We ran PBE on IrAuGe2 in Pmn2_1 and found that its enthalpy of formation is -0.06 eV/atom.
We ran r2SCAN on Pt2Si3 in P63/mmc (+2.4% biaxial strain in the (0001) plane) and found that its lowest zone-centre optic mode frequency (negative when imaginary) is -34.91 cm⁻¹.
When CaCoSO in Cmcm is calculated with MACE-MPA-0 (machine-learned potential), the VRH shear modulus G is 26.74 GPa and the Young's modulus E in the Hill approximation is 71.85 GPa.
When Zn2ZrTiO6 in C2/m (+2% biaxial strain in the (001) plane, other dimensions held) is calculated with PBEsol, the electron effective mass m* is 1.17 m₀.
When B1 silicon carbide is calculated with non-SCC DFTB (tight binding), the energy difference ΔE with respect to the R3m phase is 893.5 meV/atom.
When NaCl-type tin monosulfide is calculated with revTPSS, the theoretical E_gap is 0.00 eV. Experiment gives SnS (phase not stated) a band gap of 1.1 eV (indirect, bulk).
When Sn2GeSi in R3m is calculated with PBEsol, the volume per atom is 28.2 A^3/atom.
When lithium nitride hydride (Li4NH) in I4_1/a (+1% biaxial strain in the (100) plane) is calculated with PBEsol, the volume per atom is 9.5 A^3/atom. As measured, unstrained Li4NH (I41/a) has a volume of 9.79 Å³/atom (293 K, diffraction).